First-principles data

PbSnP₂ [No. 160] (+4.5% biaxial strain in the (0001) plane, other dimensions held) was studied in r2SCAN+D3(BJ), where its calculated bandgap energy equals 0.35 eV.
Within PET-OMat-S (machine-learned potential), Al₇N₂P₃As₂ [No. 44] is found to have a lowest zone-centre optic mode frequency (negative when imaginary) of 69.78 cm^-1.
NbVW₂ [No. 10] (-2.4% uniaxial strain along [010]) was studied in DFT-PBE, where its longest W–neighbour distance in the first coordination sphere equals 3.249 Å and its average transverse strain equals 0.869 %.
InAl₇N₈ [No. 156] (+1% biaxial strain in the (10-10) plane) was studied in MACE-MPA-0+D3(BJ) (machine-learned potential), where its total energy per atom referenced to zero strain equals 2.231 meV/atom and its average in-plane normal stress (+ tensile, − compressive) equals 3.210 GPa.
Within MEAM (force field), rock-salt TiN [Fm-3m] (-1.2% uniaxial strain along [111]) is found to have an average volume per atom of 9.5 Å³/atom. Experimentally, unstrained TiN (Fm-3m) has a volume of 9.51 Å³/atom (diffraction).
CdCuSSe [R3m] was studied in DFT (r2SCAN), where its electronic DOS in a window of about ±0.4 eV centered on the Fermi energy equals 0.538 states/eV per atom.
K₂Y₂S₃O [No. 6] was studied in DFT-PBE, where its calculated bandgap energy equals 2.34 eV.
Within DFT (LDA), Zr3C2 [P63/mmc] is found to have an electronic DOS in a window of about ±0.2 eV centered on the Fermi energy of 0.219 states/eV per atom.
Within hybrid DFT (HSE06), an ultrathin sheet of WSSe is found to have a calculated bandgap energy of 2.11 eV.
Cd2SeTe [P-4m2] (+3% biaxial strain in the (001) plane) was studied in HSE06@PBE, where its calculated bandgap energy equals 1.13 eV.
Within PET-OMAD-S (machine-learned potential), Pb₂CGe [No. 115] is found to have an elastic stiffness constant C44 of 22.12 GPa, a Poisson's ratio (Hill) of 0.348, an aggregate compressional wave velocity VP of 3.140 km s⁻¹, a shear sound speed (polycrystalline) of 1.515 km s⁻¹ and a Debye temperature (elastic) of 174.8 K.
Within optB88-vdW, hafnium(IV) selenide (HfSe₂) [No. 194] (remark: without LO-TO splitting) is found to have a highest Γ-point phonon frequency of 226 cm^-1.
Within GW (G₀W₀@PBE), Hf₂ZrO₆ [No. 164] is found to have a calculated bandgap energy of 5.15 eV.
Within r2SCAN+rVV10, WZ indium(III) arsenide is found to have a B0 of 60 GPa. In experiments on InAs (F-43m), the bulk modulus is 61 GPa.
Cd2PI [R3m] (-1.5% biaxial strain in the (0001) plane) was studied in PBE+D3(BJ), where its calculated minimum direct band gap equals 0.207 eV.
Within DFT (r2SCAN), BaSrHfTiO₆ [No. 47] (remark: doubtful: it includes the strain energy of another functional's geometry) is found to have a relative energy E_rel (reference: P42/mmc ordering) of -2.569 meV/atom.